DD-r2SCANH predicts that monoclinic VAg$_{2}$PO$_{6}$ (space group C2/m) (+2% equibiaxial strain in (010)) has a calculated minimum vertical band gap of 4.163 eV.
hybrid DFT (HSE06) predicts that orthorhombic Al$_{2}$GaN$_{3}$ (space group Cmc2$_{1}$) (using the InAl$_{2}$N$_{3}$ cell parameters) has a calculated minimum vertical band gap of 3.903 eV. Measurements on Al2GaN3 (alloy, P63mc) find a band gap of 4.87 eV (film, optical transmittance and reflectance).
r2SCANh gives cubic SrNaAs (space group F-43m) a calculated minimum vertical band gap of 2.394 eV.
hybrid DFT (HSE06) predicts that orthorhombic ZnGePAs (space group I2$_{1}$2$_{1}$2$_{1}$) has a calculated minimum vertical band gap of 1.712 eV.
hybrid DFT (HSE06) predicts that tetragonal Al$_{2}$GaP$_{3}$ (space group I-4m2) has a calculated minimum vertical band gap of 2.621 eV.
DD-PBE0 gives cubic Rb$_{2}$SeCl$_{6}$ (space group Fm-3m) a calculated minimum vertical band gap of 4.467 eV.
DFT (LDA) predicts that cubic InIrBe$_{4}$ (space group F-43m) (using the Be$_{4}$IrAl cell parameters) has a calculated minimum vertical band gap of 1.206 eV.
hybrid DFT (HSE06) predicts that tetragonal Ca$_{3}$BN$_{3}$ (space group P4/mmm) has a calculated minimum vertical band gap of 1.401 eV.
r2SCAN+D3(BJ) gives orthorhombic CuC$_{2}$N$_{3}$ (space group Cmcm) (-1% equibiaxial strain in (001)) a calculated minimum vertical band gap of 2.401 eV.
M06-SX gives zincblende BeS (under uniaxial strain of -2% in the [001] direction) a calculated minimum vertical band gap of 7.132 eV, a strain energy of 2.306 meV per atom and an axial stress under uniaxial loading (tensile positive) of -2.496 GPa.
HSE12 predicts that Sr2MgMoO6 (space group I4/m) has a calculated minimum vertical band gap of 4.092 eV. In the lab, it shows a band gap of 2.7 eV (powder, diffuse reflectance).
optB86b-vdW predicts that ZnS (space group P3m1) has a calculated minimum vertical band gap of 2.008 eV. When ZnS (β, F-43m) is measured, the band gap is 3.6 eV (0 K).